crystal; symmetry; theory; result; observed
LiMg5Ni2O8; Immm; r²SCAN+U; K0 167 GPa; -
monoclinic PbCd3O2(OH)4F2; P2/m; HSE06; theoretical VBM–CBM gap 1.85 eV; -
tetragonal RaAg2F8; I-4; r2SCAN; "mass per unit volume 5.49 g/cm3; E_hull (compound itself excluded from the hull) -67 meV atom⁻¹; cohesive energy per atom 3.32 eV/atom"; -
monoclinic Co2Au2Se5; C2/m; r²SCAN+rVV10; "mass per unit volume 8.93 g/cm3; E_hull (compound itself excluded from the hull) 32 meV atom⁻¹; cohesive energy per atom 3.69 eV/atom; density of states at the Fermi level 0.21 per eV per atom"; -
orthorhombic ZrNbWN5; Pbam; a learned potential, on a structure that the potential relaxed and DFT didn't; "volume of the MLFF-optimized structure without DFT optimization 11.57 Å³ per atom; energy of formation ΔEf from a machine-learned interatomic potential at the geometry optimized with that potential rather than DFT -0.691 eV/atom; energy relative to competing phases from a machine-learning potential, on a geometry optimized with the potential but not with DFT 252 meV atom⁻¹"; -
orthorhombic trizirconium tetranitride; Cmcm; r2SCAN; atomic volume 12.3 Å³ per atom; Zr3N4 (I-43d): volume = 10.94 Å³/atom (diffraction)
MnScHf2O5N; P31m; r²SCAN+U; atomic volume 12.3 Å³ per atom; -
La2ZnRhSe6; P1; r²SCAN+rVV10; "E_hull (compound itself excluded from the hull) 55 meV atom⁻¹; density of states at the Fermi level 0.03 per eV per atom"; -
MnRu; Pm-3m; r2SCAN; magnetic moment per atom 1.57 μB/atom; -
triclinic BaAg4O3; P-1; r2SCAN; E_f -0.85 eV/atom; -
hexagonal triberyllium dinitride; P63/mmc; diffusion Monte Carlo on cohesion (with LDA's fixed nodes, against r²SCAN); diffusion Monte Carlo correction to the cohesive energy -0.22 eV/atom; -
CaLaNi6Cu4; P6/mmm; PBEsol; atomic volume 13.9 Å³ per atom; -
cubic MnCoNiSi; F-43m; r2SCAN; E_f -0.46 eV/atom; -
Be2Sb2O7; P-1; PBEsol; "G-modulus 94 GPa; Young's modulus 235 GPa"; -
Ba12Lu5Bi9O42; I4/m; r²SCANh; magnetic moment per atom 0.00 μB/atom; -
orthorhombic YTiN2; Pnma; r2SCAN; magnetic moment per atom 0.00 μB/atom; -